DFT results

crystal & space group & system & functional & remark & result & measured \\
\hline
cubic AuLi & Pm-3m & cell parameters taken from AuMg & DFT-LDA & - & DOS within ~0.2 eV of EF 0.221 states/eV per atom; mean carrier speed at the Fermi energy 10.88 10⁵ m/s & - \\
tetragonal Fe3Ni2 & P4/mmm & +2% (001) biaxial strain, out-of-plane dimension fixed & DFT (PBEsol) & doubtful & total energy per atom referenced to zero strain 10.23 meV atom⁻¹ & - \\
orthorhombic B4N3As & Pmm2 & - & DFT-LDA & - & volume per atom 11 Å^3/atom & - \\
trigonal TaNbN2 & P3m1 & - & DFT (PBE) & - & volume per atom 13 Å^3/atom & - \\
orthorhombic ZrTaTi2Si4 & Pmmm & -3.6% equibiaxial strain in (100) & DFT (PBEsol) & - & distance from zirconium to the furthest atom in its first coordination sphere 2.858 Å; strain perpendicular to the (100) plane 4.024 % & - \\
rhombohedral SrAl2ZrO6 & R32 & - & DFT (PBEsol) & doubtful & hole effective mass mh* harmonically averaged over directions 1.923 m₀ & - \\
HfZrSe4 & - & nanosheet, in-plane uniaxial ε = +2.4%, ⊥ shortest lattice translation, other dimensions kept constant & DFT (PBEsol) & - & ionisation energy 5.5 eV & - \\
orthorhombic FeCo9 & Amm2 & under an applied pressure of 3 GPa & DFT (PBE) & - & lattice parameter a 4.041 Å; b-axis length 2.486 Å; lattice parameter c 21.50 Å; theoretical density 9.012 g/cc; average distance from each atom to its closest neighbor 2.471 Å; minimum distance from Fe to its nearest neighbors 2.483 Å & - \\
tetragonal BaSnRu2O6 & P4/mmm & - & SevenNet-l3i5 (machine-learned potential) & - & volume per atom 13 Å^3/atom & - \\
InGa2N3 & Cmc21 & -1.5% uniaxial strain along [100] & DFT (PBEsol) & - & volume per atom 12 Å^3/atom & - \\
trigonal CdZn3O4 & P3m1 & cell parameters taken from MgZn3O4 & DFT (PBE) & - & theoretical band gap 0.3 eV & CdZn3O4 (alloy, P63mc): band gap = 2.46 eV (film, near-band-edge luminescence) \\
trigonal Te & - & +1% equibiaxial strain in (10-10) & PBE+D3(BJ) & - & lattice parameter c 6.035 Å; theoretical density 6.558 g/cc; average distance from each atom to its closest neighbor 2.917 Å; minimum distance from Te to its nearest neighbors 2.917 Å; distance from tellurium to the furthest atom in its first coordination sphere 2.922 Å; strain perpendicular to the (10-10) plane -1.145 % & unstrained Te (A8, P3121): density = 6.2 g/cm³ (293 K); unstrained Te (α (γSe type), P3121): a = 4.457, c = 5.926 Å (298 K) \\
B2 RuAl & Pm-3m & - & LAK & - & volume per atom 14 Å^3/atom & volume = 13.39 Å³/atom (diffraction) \\
hexagonal SnGe3 & P6_3mc & - & PET-MAD-S 1.6 (machine-learned potential) & - & volume per atom 26 Å^3/atom & - \\
orthorhombic Sb2GaPAs2 & Immm & under an applied pressure of 2 GPa & DFT (PBE) & - & volume per atom 22 Å^3/atom & - \\
PbSnO2 & - & nanosheet, biaxially strained in plane by +2% & WC & doubtful & ionisation energy 5.6 eV & - \\